* As1 P1 Ta2(11-20) surface (No. 187), 6.6 Å film: revPBE work function φ 4.1 eV
* Ir1 Si2 Ti1, thin (010)-oriented layer, about 9 Å thick (on the ordered crystal's own axes), with Ge for the outermost Si: GGA-PBEsol mean distance to the closest neighbouring atom 2.400 angstrom, thickness between the outermost atoms 9.133 angstrom, separation between a replacement atom and the closest atom in the rest of the thin film 2.561 angstrom
* Ge1 O4 Si1(001) surface (No. 14), 9.4 Å film: SCAN E_vac − E_CBM 4.4 eV
* Pd2 Pt2 S4 Se3 Te1, freestanding sheet: GGA-PBEsol (remark: doubtful) VBM depth below vacuum 5.2 eV
* Co4 Ni1 Si10 (No. 2), Au_Co (site 2 of 2), 1 in 8: GGA-PBEsol (remark: doubtful: it includes the strain energy of another functional's geometry) energy of substitution 2.2 eV
* L12 AgAu3 (Pm-3m): RPBE bulk modulus B 100 GPa
* Bi1 In2 Sb1(010) surface (No. 11), 4.8 Å film: GGA-PBE work function φ 4.1 eV
* C1 Ge3 Si4 (No. 1), N_C, 1 in 4: GFN1-xTB (tight binding) mean density of states in a window of roughly ±0.4 eV centred on E_F 0.149 states/eV per atom
* MgCd2ZnSO3 (Pm): GGA-PBE formation enthalpy -1.2 eV per atom
* Fe1 Ni1 (No. 166): GGA-PBE magnetization M 1.5 μB per atom; vs lab value: Fe0.5Ni0.5 (alloy, Fm-3m): saturation moment per atom 1.56 μB (single crystal, 300 K, disordered, volume magnetization)
* Au3In (Pmmn), (100) surface, 4.7 Å film: GGA-PBE (remark: doubtful: it includes the strain energy of another functional's geometry) surface energy σ 0.4 J/m^2
* CsCl-type LiAg (No. 221): GGA-PBEsol volume 15 A^3/atom; vs lab value: volume 15.90 Å³/atom (diffraction)